{"compound": "H2NbO6U", "space_group": "Pc, No. 7", "method": "r2SCAN+rVV10", "volume [Å^3/atom]": 12}
{"compound": "Hg2O4Si", "space_group": "I-42d, No. 122", "method": "HSE06", "volume [Å^3/atom]": 18}
{"compound": "Ca6F2IN3", "space_group": "P-3m1, No. 164", "method": "r2SCANh", "volume [Å^3/atom]": 18}
{"compound": "Hg3O2", "space_group": "P-1, No. 2", "method": "PBEsol", "volume [Å^3/atom]": 18}
{"compound": "S5SnTb2", "space_group": "Pbam, No. 55", "experimental value": "volume = 20.64 Å³/atom (293 K, diffraction)", "method": "r2SCAN", "volume [Å^3/atom]": 21}
{"compound": "Bi2SSe2", "space_group": "Pnma, No. 62", "method": "r2SCAN+rVV10", "volume [Å^3/atom]": 28}
{"compound": "LiBe3O3F", "space_group": "R-3m", "method": "r2SCAN", "volume [Å^3/atom]": 7}
{"compound": "KAuI3", "space_group": "P21/c", "experimental value": "volume = 39.01 Å³/atom (diffraction)", "method": "PBE", "volume [Å^3/atom]": 42}
{"compound": "K2NiMnCl6", "space_group": "P21/c", "method": "r2SCAN+U", "volume [Å^3/atom]": 24}
{"compound": "Gd3Li2Mg13Ru2", "space_group": "P4/mmm, No. 123", "method": "r2SCAN", "volume [Å^3/atom]": 22}
{"compound": "Pb2Rb2Se2Te", "space_group": "C2/c, No. 15", "method": "r2SCAN+rVV10", "volume [Å^3/atom]": 39}
{"compound": "Ba3Fe4MoO12", "space_group": "C2", "method": "r2SCAN+U", "volume [Å^3/atom]": 17}
{"compound": "Br9Cs2In3", "space_group": "P-3m1, No. 164", "method": "r2SCAN", "volume [Å^3/atom]": 35}
{"compound": "Bi2La2O12Ti3", "space_group": "Imm2, No. 44", "method": "r2SCAN", "volume [Å^3/atom]": 13}
{"compound": "Li4O5Sb", "space_group": "P-1, No. 2", "method": "PBE", "volume [Å^3/atom]": 10}
{"compound": "Co3Fe8O16", "space_group": "P2/m, No. 10", "method": "r2SCAN+U", "volume [Å^3/atom]": 11}
{"compound": "Y2CF2", "space_group": "P-3m1", "method": "PBE", "volume [Å^3/atom]": 15}
{"compound": "FeKSe2", "space_group": "C2/c, No. 15", "method": "r2SCAN+rVV10", "volume [Å^3/atom]": 27}
{"compound": "H5Na3Ni", "space_group": "Cmcm, No. 63", "method": "r2SCAN", "volume [Å^3/atom]": 12}
{"compound": "Ra2ZrO4", "space_group": "I4/mmm", "method": "HSE06", "volume [Å^3/atom]": 18}
{"compound": "CuF2MnO", "space_group": "P1, No. 1", "method": "r2SCAN+rVV10", "volume [Å^3/atom]": 12}
{"compound": "Y2Fe6Co9Ni2", "space_group": "R-3m", "method": "r2SCAN", "volume [Å^3/atom]": 13}
{"compound": "LuO6Sr2Ta", "space_group": "C2/m, No. 12", "method": "r2SCAN", "volume [Å^3/atom]": 14}
{"compound": "Ag2Mo3O10", "space_group": "Fmm2, No. 42", "method": "r2SCAN", "volume [Å^3/atom]": 13}
{"compound": "Ac2GaRbS5", "space_group": "I4/mcm, No. 140", "method": "r2SCAN", "volume [Å^3/atom]": 27}
{"compound": "GaO6WY", "space_group": "P312, No. 149", "method": "r2SCAN", "volume [Å^3/atom]": 12}
{"compound": "PdBi", "space_group": "P6/mmm", "experimental value": "PdBi (P63/mmc): volume = 22.04 Å³/atom (diffraction)", "method": "PBE", "volume [Å^3/atom]": 24}
{"compound": "LiNbO3", "space_group": "C2/c, No. 15", "experimental value": "LiNbO3 (R3c): volume = 10.62 Å³/atom (293 K, diffraction)", "method": "PBE", "volume [Å^3/atom]": 12}
{"compound": "Li3O3Sc", "space_group": "Pm-3m, No. 221", "method": "r2SCAN+rVV10", "volume [Å^3/atom]": 10}
{"compound": "CrKTe2", "space_group": "R3m, No. 160", "method": "r2SCAN", "volume [Å^3/atom]": 30}
{"compound": "CeAl2", "space_group": "Fd-3m", "experimental value": "volume = 21.74 Å³/atom (diffraction)", "method": "PBE", "volume [Å^3/atom]": 21}
{"compound": "Ti3Fe2RuGe3", "space_group": "Amm2", "method": "r2SCAN", "volume [Å^3/atom]": 14}